Q: What does HSEsol give for cubic tungstia (+1.6% biaxial strain in (110), no Poisson relaxation)?
A: The calculated minimum vertical band gap is 2.671 eV.
Experiment gives unstrained WO3 (P21/c) a smallest direct gap of 3.5 eV (direct optical gap, photoelectrochemical).

Q: What does HSE06@PBE give for Sr2ZrGeO6 in No. 225 (lattice parameters set to Sr2ZrSnO6 values)?
A: The calculated minimum vertical band gap is 5.209 eV.

Task: estimate the PBEsol result for cubic lead(II) titanate in No. 221.
Answer: E_f -2.4 eV/atom
As measured, PbTiO3 (P4mm) has a formation enthalpy of -1191 kJ/mol (single crystal, 298 K, Knudsen effusion mass spectrometry with DSC heat capacities).

Task: estimate the r²SCAN result for wolframite-type ferric niobate (remark: not the ground state).
Answer: maximum local spin moment 3.894 Bohr magnetons

Task: estimate the r²SCAN result for Hf3ZrNb2N6 in No. 156 (+2.4% biaxial strain in (0001), no Poisson relaxation).
Answer: density of states within about 0.4 eV of the Fermi energy 0.381 states/eV per atom and ⟨σ_∥⟩ (tension positive) 14.31 GPa

Q: What does PBE+D3 give for AlInGa2S6 in No. 146 (+3% strain along [11-20], no Poisson relaxation) (remark: doubtful)?
A: The hole effective mass (harmonic mean over directions) is 0.662 m_0.

Task: estimate the HSE06@PBE result for H2Sb2HfO6 in No. 164 (at a pressure of 3 GPa).
Answer: calculated minimum vertical band gap 4.947 eV

Task: estimate the PET-OMat-S (machine-learned potential) result for Pd3Sn2Sb2 in No. 8.
Answer: lowest zone-center optical phonon frequency (negative if imaginary) 53.66 cm⁻¹

Task: estimate the LDA result for GeBiSb3Te7 in P3m1.
Answer: E_f -0.1 eV/atom

Task: estimate the WC result for ScLuAl2O6 in Pmma (at 6 GPa).
Answer: calculated minimum vertical band gap 3.737 eV

Q: What does rSCAN give for hcp Ni in P63/mmc (+3% biaxial strain in the (0001) plane, other dimensions held)?
A: The density of states within about 0.2 eV of the Fermi energy is 2.043 states/eV per atom, the spin polarization P close to the Fermi level is -86.06 % and the maximum local spin moment is 0.744 Bohr magnetons.
As measured, unstrained Ni (Fm-3m) has an ordered moment of 0.6 μB (for Ni, reduced to saturation at 0 K).

Q: What does LDA give for TaMoAs2Cl2 in P-6m2?
A: The calculated E_g is 0.0 eV.

Task: estimate the PET-OMat-S (machine-learned potential) result for TaNbMo2 in No. 12 (remark: without LO-TO splitting).
Answer: ω_max(Γ) 236 cm⁻¹

Task: estimate the PBEsol result for CaMg2Sb2 in No. 164 (+2.4% biaxial strain in (10-10), no Poisson relaxation).
Answer: mean nearest-neighbour distance 2.939 Å, minimum distance from Ca to its nearest neighbors 3.261 Å and longest Ca–X distance (X = first-shell neighbor) 3.304 Å

Task: estimate the GW (G0W0 from PBEsol) result for In2GaP3 in No. 44 (uniaxially strained by +1.5% along [100]).
Answer: calculated E_g 1.6 eV

Task: estimate the MACE-MPA-0 (machine-learned potential) result for GaB3As4 in No. 156.
Answer: bulk modulus 107 GPa